{"compound": "Ba-Pd compound Ba2Pd3", "space_group": "#71", "system": "in the Sr2Pd3 lattice", "method": "rev-vdW-DF2+U", "theoretical bandgap energy [eV]": 0.0}
{"compound": "SrIn2O4", "space_group": "Pnma", "method": "r²SCAN", "ε(0)": 13, "lab value": "static permittivity = 11.2 (polycrystal, infrared reflectivity)"}
{"compound": "AgCuCdGeS4", "space_group": "#82", "method": "r²SCAN", "cell volume per atom [A^3/atom]": 21}
{"compound": "Al7P2As3Sb2", "space_group": "#160", "method": "r²SCAN", "unit-cell parameter a [Å]": 4.071, "length of lattice vector c [Å]": 70.06, "D_calc [g cm⁻³]": 3.562, "average distance from each atom to its closest neighbor [Å]": 2.453}
{"compound": "strontium tin oxide (Sr2Sn3O8)", "space_group": "#12", "method": "r²SCAN+D3(BJ)-ATM", "harmonic average of the effective mass of holes over crystal directions [m0]": 4.457, "maximum zone-centre phonon frequency ω_max of the modelled cell [1/cm]": 623.9}
{"compound": "potassium lithium beryllium telluride (KLiBeTe2)", "space_group": "#156", "method": "r²SCAN", "lowest zone-center optical phonon frequency (negative if imaginary) [1/cm]": 58.72, "direction-averaged optical dielectric constant": 5.064, "static refractive index n(0) averaged over directions": 2.250, "birefringence n∥ − n⊥ relative to the optic axis": -0.181}
{"compound": "francium rubidium hydride (Fr2RbH3)", "space_group": "#139", "method": "HSEsol+SOC", "theoretical bandgap energy [eV]": 2.9}
{"compound": "Nb-Re compound Nb2Re3", "space_group": "#12", "method": "r²SCAN", "remark": "without LO-TO splitting", "maximum zone-center phonon frequency (no LO-TO splitting) [1/cm]": 254}
{"compound": "L-Mg2NF", "method": "r²SCAN", "remark": "without LO-TO splitting", "maximum zone-center phonon frequency (no LO-TO splitting) [1/cm]": 587}
{"compound": "AsSBr", "space_group": "#11", "method": "HSE06+D3", "unit-cell parameter a [Å]": 6.299, "unit cell dimension b [Å]": 3.710, "length of lattice vector c [Å]": 6.720, "D_calc [g cm⁻³]": 3.953, "average distance from each atom to its closest neighbor [Å]": 2.430, "conventional unit cell angle β [degrees]": 90.89}
{"compound": "lithium gold copper telluride (Li2AuCuTe2)", "space_group": "#187", "method": "vdW-DF", "near-Fermi-level density of states (DOS, window half-width ≈ 0.2 eV) [states/eV per atom]": 0.020}
{"compound": "NaHS", "space_group": "#87", "system": "(001) plane strained biaxially by +2.4%", "method": "LDA", "ΔE vs. the undeformed cell [meV atom⁻¹]": 3.704, "⟨σ∥⟩ (tension positive) [GPa]": 1.417}
{"compound": "rutile VO2", "space_group": "P42/mnm", "system": "at 5 GPa", "method": "HSE12s", "remark": "without LO-TO splitting", "maximum zone-center phonon frequency (no LO-TO splitting) [1/cm]": 870, "lab value": "VO2 (low-temperature phase, P21/c) at ambient pressure: highest zone-centre phonon = 710 cm⁻¹ (infrared-active, E perpendicular to a_m, infrared spectroscopy)"}
{"compound": "Mn-Ni compound MnNi7", "space_group": "#225", "method": "PBEsol+DMFT", "highest long-lived on-site d-electron moment in the paramagnetic (PM) phase [μB]": 3.580, "max. d-shell μ_inst [μB]": 3.730}
{"compound": "strontium magnesium zinc silicide (SrMgZn2Si2)", "space_group": "#164", "method": "PET-OMat-S (machine-learned potential)", "G_VRH [GPa]": 24.14, "modulus of elasticity (Hill average) [GPa]": 62.72, "elastic stiffness c11 [GPa]": 139.5, "elastic stiffness c12 [GPa]": 40.51, "elastic stiffness c13 [GPa]": 32.81, "elastic stiffness c33 [GPa]": 47.00}
{"compound": "SnSi6C7", "space_group": "#119", "method": "r²SCAN", "remark": "doubtful", "CBM effective mass [m0]": 0.36}
{"compound": "ordered Ba0.5Ca0.5WO4", "space_group": "#119", "system": "in the BaSrW2O8 lattice", "method": "HSE06", "theoretical bandgap energy [eV]": 6.1}
{"compound": "Ba-Au-Bi compound Ba2AuBi", "space_group": "#225", "method": "evGW0@r²SCAN", "theoretical Eg (direct) [eV]": 1.314}
{"compound": "Zr3NbCN3", "space_group": "Amm2", "method": "r²SCAN", "near-Fermi-level density of states (DOS, window half-width ≈ 0.2 eV) [states/eV per atom]": 0.316}
{"compound": "Ga4N2PAs", "space_group": "#121", "method": "r²SCAN+D3(BJ)", "cell volume per atom [A^3/atom]": 16}
{"compound": "lead mercury telluride (PbHg3Te4)", "space_group": "#215", "method": "PET-MAD-S 1.6 (machine-learned potential)", "incompressibility [GPa]": 36}
{"compound": "Ga4SiO4", "space_group": "#82", "method": "GFN1-xTB (tight binding)", "G_VRH [GPa]": 19.47, "modulus of elasticity (Hill average) [GPa]": 52.51, "elastic stiffness c11 [GPa]": 71.23, "elastic stiffness c12 [GPa]": 42.62, "elastic stiffness c13 [GPa]": 49.85, "elastic stiffness c33 [GPa]": 109.5}
{"compound": "calcium rhodium nitride (CaRhN)", "space_group": "#123", "method": "HSE06", "near-Fermi-level density of states (DOS, window half-width ≈ 0.4 eV) [states/eV per atom]": 0.293}
{"compound": "La-Cu compound La2Cu", "space_group": "#164", "method": "PBEsol", "remark": "doubtful", "⟨vF⟩ [10⁵ m/s]": 3.689, "intraband plasma frequency ωp (isotropic average) [eV]": 4.116, "ωp (basal plane) [eV]": 3.817, "ρ0λ averaged over transport directions [10⁻¹⁶ Ω m²]": 14.32, "ρλ figure of merit for basal-plane transport [10⁻¹⁶ Ω m²]": 16.55}